DFT results

According to PBE, a (101̄0)-oriented Ge1 Mg5 surface (space group R32) (4.7 Å film) has a work function of 3.68 eV.

At the PBE level, a (001)-oriented Au1 Pd1 surface (space group P2/m) (11.5 Å film) shows a work function of 5.33 eV.

At the PBE level, the (100) surface of CoAuGe2 (space group Pmn21) (3.6 Å film) shows a work function of 4.46 eV.

According to PW91, a (010)-oriented Ni1 Pt1 Si2 surface (space group Pmn2₁) (5.4 Å film) has a work function of 5.09 eV.

At the PBE level, a (11-20) film of C1 Mo1 (about 7 Å thick, with P for the outermost C) shows a work function of 4.64 eV.

According to PBEsol, a (001)-oriented Nb1 Si6 Ta2 surface (space group C222) (19.7 Å film) has a work function of 4.25 eV.

According to PBEsol, the (110) surface of CoPd (space group Pmmm) (6.4 Å film) has a work function of 5.17 eV.

At the PBEsol level, the (010) surface of TiPtCuAl3 (space group Amm2) (3.7 Å film) shows a work function of 4.00 eV.

According to PBEsol, a (110)-oriented Co1 Fe2 Mn1 surface (space group P4/mmm) (7.8 Å film) has a work function of 4.93 eV.

At the rVV10 level, a sheet of 2H-TaS₂ (1 layer) shows a work function of 6.05 eV. Experiment gives TaS2 (P63/mmc) a work function of 5.6 eV.

At the PBEsol level, a (010)-oriented Cs1 Rb1 surface (space group P2₁/m) (21.0 Å film) shows a work function of 2.20 eV.

At the PBEsol level, a (110)-oriented Fe3 Mn1 Ni1 Pt1 surface (space group P4mm) (7.2 Å film) (remark: doubtful) shows a work function of 4.80 eV.

According to PBEsol, a (110)-oriented Co1 Ni1 Si1 surface (space group F4̄3m) (3.8 Å film) has a work function of 4.23 eV.

According to PBEsol, a (110)-oriented C2 Ta1 Zr1 surface (space group P4/mmm) (9.2 Å film) has a work function of 3.62 eV.

At the PBEsol level, a (010)-oriented Ni1 P1 surface (space group Pbca) (3.4 Å film) shows a work function of 5.21 eV.

According to r2SCAN+rVV10, the (010) surface of NbWMo2 (space group Cmm2) (9.1 Å film) has a work function of 4.71 eV.

According to PBEsol, a (001) film of Ni1 Si1 (about 11 Å thick, with Co for the outermost Ni) has a work function of 4.54 eV.

According to PBEsol, a (100)-oriented Ge1 Si1 Ti1 surface (space group Fdd2) (3.7 Å film) has a work function of 3.98 eV.

According to PW91, a (001)-oriented rock-salt CdSe surface (17.2 Å film) has a work function of 5.18 eV.

According to PBE, a (110)-oriented Ni1 Ru3 surface (space group Cmc2₁) (4.5 Å film) has a work function of 4.82 eV.

According to PBEsol, a (112̄0)-oriented Ru1 Ta1 surface (space group R3̄m) (8.7 Å film) has a work function of 4.11 eV.

According to PBE, a (001)-oriented Ge1 Ni1 Pd1 surface (space group P4/nmm) (6.2 Å film) has a work function of 4.34 eV.

At the LDA level, a (100)-oriented Si1 Ti1 surface (space group Cmmm) (10.9 Å film) shows a work function of 4.11 eV.

At the r2SCAN level, a sheet of NbSn3S8 shows a work function of 5.91 eV.